vanadium tungsten oxide (VWO4) in Pna21, #33
functional: r2SCAN+U
hole mass parallel to the c-axis: 0.81 m0
hole effective mass along b: 2.3 m0
hole eff. mass (a direction): 3.3 m0

Sc2GeO5 in C2/c
functional: r²SCAN
mean Bader effective charge Q_B of Sc: 2.14 e
mean Bader effective charge Q_B of Ge: 2.48 e
mean Bader effective charge Q_B of O: -1.35 e

barium yttrium tantalum oxide (Ba2YTaO6) in I4/m, #87
functional: GW (G₀W₀@r2SCAN)
computed bandgap: 5.59 eV
experiment: Ba2YTaO6 (Fm-3m): band gap = 4.6 eV (powder, diffuse reflectance)

rubidium bismuth protactinium oxide (Rb4BiPa3O12) in Im-3m, #229
functional: r2SCAN + spin-orbit coupling
SOC-induced valence-band spin splitting: 0.00 meV
α (VB spin splitting): 0.00 eV Å
conduction-electron spin splitting: 0.00 meV
linear spin-splitting coefficient of the conduction band: 0.00 eV Å

copper chromium oxide (Cu2Cr2O7) in Fdd2, #43
functional: r2SCAN+U
Cu magnetic moment: 0.62 μ_B
Cr magnetic moment: -0.72 μ_B

lithium titanium oxide (LiTiO2) in P-1, #2
functional: r2SCAN+U
average volume per atom: 9.5 A^3/atom

Mg3ZnIn12 in P4/mmm
functional: r²SCAN
number of 3d electrons per zinc atom in filled states: 10
normalized first moment of the occupied Zn 3d projected density of states about E_F: -7.47 eV
number of 5s electrons per indium atom in filled states: 1.3
normalized first moment of the occupied In 5s projected density of states about E_F: -4.90 eV
number of 5p electrons per indium atom in filled states: 2.1
normalized first moment of the occupied In 5p projected density of states about E_F: -3.52 eV

LaAl in Cmcm
functional: r²SCAN
mean Bader effective charge Q_B of La: 0.97 e
mean Bader effective charge Q_B of Al: -0.97 e

Au-In-Ga compound Au2In3Ga9 in Immm, #71
functional: r²SCAN
partial DOS of Au 5d states at E_F per eV and Au atom: 0.095
partial DOS of In 5s states at E_F per eV and In atom: 0.16
partial DOS of In 5p states at E_F per eV and In atom: 0.23
partial DOS of Ga 4s states at E_F per eV and Ga atom: 0.079
partial DOS of Ga 4p states at E_F per eV and Ga atom: 0.28

Ca6Cr2N6H in R-3, #148
functional: HSE
computed smallest direct band-gap energy E_g,dir: 1.13 eV

Sr-Sc-Ga-Al compound SrScGa2Al2 in P-3m1, #164
functional: r²SCAN
reflectance (λ = 450 nm): 49 %
reflectance (λ = 550 nm): 48 %
reflectance (λ = 633 nm): 52 %
reflectance (λ = 650 nm): 52 %

rubidium manganese oxide (Rb3MnO4) in C2, #5
functional: r2SCAN+U
computed bandgap: 2.34 eV